{"formula": "Pb3Se2Sn2Te3", "sg": "R3m", "xc": "HSE06", "calculated largest energy gap near the Fermi level [eV]": 0.605, "calculated E_gap (HOMO-LUMO) [eV]": 0.605}
{"formula": "Cd2SSe2Zn", "sg": "Pm", "case": "Br_Se (site 3 of 4), 1 in every 8 substituted", "xc": "r²SCAN", "calculated largest energy gap near the Fermi level [eV]": 1.024, "calculated E_gap (HOMO-LUMO) [eV]": 0.000}
{"formula": "Cd2MgSe6Zn3", "sg": "Cm", "case": "Cl_Se (next to 3 Cd and 1 Zn), 5.56% Cl doping", "xc": "r²SCAN", "calculated largest energy gap near the Fermi level [eV]": 1.201, "calculated E_gap (HOMO-LUMO) [eV]": 0.000}
{"formula": "15R-CSi", "case": "Mn_Si (site 2 of 5), 1 in every 20 substituted", "xc": "HSE06", "remark": "doubtful", "calculated largest energy gap near the Fermi level [eV]": 0.409, "measured": "undoped CSi (15R, R3m): band gap = 3.0 eV (indirect)"}
{"formula": "C5GeSi4Sn2", "sg": "P2", "xc": "HSE06", "calculated largest energy gap near the Fermi level [eV]": 0.974, "calculated E_gap (HOMO-LUMO) [eV]": 0.974}
{"formula": "Sr3Bi2S4Te2", "sg": "R-3m", "xc": "HSE06+D3(BJ)", "calculated largest energy gap near the Fermi level [eV]": 1.582, "calculated E_gap (HOMO-LUMO) [eV]": 1.582}
{"formula": "Ga2SSi", "sg": "I-42d", "case": "Sb_Si, 10% Sb doping", "xc": "HSE06", "calculated largest energy gap near the Fermi level [eV]": 2.026, "calculated E_gap (HOMO-LUMO) [eV]": 0.000}
{"formula": "Mn2Ta2O7", "sg": "C2/m", "case": "P substituting for Ta, 1 in 6", "xc": "r²SCAN50", "remark": "not the ground state", "calculated largest energy gap near the Fermi level [eV]": 7.650, "calculated E_gap (HOMO-LUMO) [eV]": 7.650, "M_tot per cell [Bohr magnetons]": 30, "maximum atom-resolved spin moment [Bohr magnetons]": 4.524}
{"formula": "AsCa2H", "sg": "Cmcm", "case": "H_i^×, supercell size: 32 atoms", "xc": "HSE06", "calculated largest energy gap near the Fermi level [eV]": 2.025, "calculated E_gap (HOMO-LUMO) [eV]": 0.000}
{"formula": "HgSe", "sg": "Pnma", "case": "Hg_i^×, supercell size: 32 atoms", "xc": "HSE06+D3(BJ)", "calculated largest energy gap near the Fermi level [eV]": 0.383, "calculated E_gap (HOMO-LUMO) [eV]": 0.383, "measured": "undoped HgSe (F-43m): band gap = 0.0 eV (zero-gap material)"}
{"formula": "Ba2OsInO6", "sg": "Fm-3m", "case": "Sr substituting for Ba, 1 in 8", "xc": "HSE06", "remark": "not the ground state", "calculated largest energy gap near the Fermi level [eV]": 2.248, "calculated E_gap (HOMO-LUMO) [eV]": 2.248, "M_tot per cell [Bohr magnetons]": 12, "maximum atom-resolved spin moment [Bohr magnetons]": 1.657}
{"formula": "I5KRb4", "sg": "Immm", "xc": "HSE06", "calculated largest energy gap near the Fermi level [eV]": 4.799, "calculated E_gap (HOMO-LUMO) [eV]": 4.799}
{"formula": "Cl6GeK2", "sg": "I4/m", "case": "v_K^×, supercell size: 36 atoms", "xc": "HSE06", "calculated largest energy gap near the Fermi level [eV]": 2.683, "M_tot per cell [Bohr magnetons]": 1, "maximum atom-resolved spin moment [Bohr magnetons]": 0.055}
{"formula": "BiMg2O6Rh", "sg": "R3", "case": "Co_Rh, 1 in every 4 substituted", "xc": "r²SCAN+rVV10", "calculated largest energy gap near the Fermi level [eV]": 0.304, "calculated E_gap (HOMO-LUMO) [eV]": 0.243}
{"formula": "Mg3O8Sn5", "sg": "P4mm", "case": "Ga_Sn (site 1 of 4), 1 in every 10 substituted", "xc": "LDA", "remark": "doubtful", "calculated largest energy gap near the Fermi level [eV]": 0.454}
{"formula": "Pt2S3Se", "case": "Te substituting for S (site 1 of 3) in a sheet, 8.33% Te", "xc": "r²SCAN", "calculated largest energy gap near the Fermi level [eV]": 1.700, "calculated E_gap (HOMO-LUMO) [eV]": 1.700}
{"formula": "Hf2O8TiZr", "sg": "P-42m", "case": "Zr_i^×, supercell size: 24 atoms", "xc": "DD-r²SCANH", "calculated largest energy gap near the Fermi level [eV]": 3.079, "calculated E_gap (HOMO-LUMO) [eV]": 2.310}
{"formula": "AuCsTe2Zn", "sg": "C2/m", "case": "Ga_Zn, 1 in every 6 substituted", "xc": "r²SCAN", "calculated largest energy gap near the Fermi level [eV]": 0.991, "calculated E_gap (HOMO-LUMO) [eV]": 0.000}
{"formula": "hexagonal perovskite Ba5Nb4O15", "case": "Co_Nb (3-fold site), 1 in every 4 substituted", "xc": "PBEsol+U", "remark": "doubtful", "calculated largest energy gap near the Fermi level [eV]": 0.582, "measured": "undoped Ba5Nb4O15 (P-3m1): band gap = 3.59 eV (powder, UV-vis diffuse reflectance)"}
{"formula": "Br4HgNa2", "sg": "Cmmm", "case": "v_Br^× (4-fold site), supercell size: 28 atoms", "xc": "r²SCAN+D3(BJ)-ATM", "calculated largest energy gap near the Fermi level [eV]": 1.974, "calculated E_gap (HOMO-LUMO) [eV]": 0.000}
{"formula": "BiNbO4", "sg": "P-1", "case": "Sc substituting for Nb (site 1 of 2), 1 in 4", "xc": "r²SCAN", "calculated largest energy gap near the Fermi level [eV]": 1.712, "calculated E_gap (HOMO-LUMO) [eV]": 0.971, "measured": "undoped BiNbO4 (P-1): band gap = 3.36 eV (powder, diffuse reflectance)"}
{"formula": "AgRbSe2Zn", "sg": "C2/m", "xc": "r²SCAN", "calculated largest energy gap near the Fermi level [eV]": 1.988, "calculated E_gap (HOMO-LUMO) [eV]": 1.988}
{"formula": "pyrite-type N2Si", "case": "W_Si, 1 in every 16 substituted", "xc": "PBEsol", "calculated largest energy gap near the Fermi level [eV]": 2.279, "calculated E_gap (HOMO-LUMO) [eV]": 0.237}
{"formula": "scheelite-type O4SiZr", "case": "Sb_Zr, 1 in every 4 substituted", "xc": "HSE06", "calculated largest energy gap near the Fermi level [eV]": 2.414, "calculated E_gap (HOMO-LUMO) [eV]": 0.477, "M_tot per cell [Bohr magnetons]": 1, "maximum atom-resolved spin moment [Bohr magnetons]": 0.403, "measured": "undoped O4SiZr (I41/amd): band gap = 7.1 eV (estimate from synchrotron-excited luminescence spectra)"}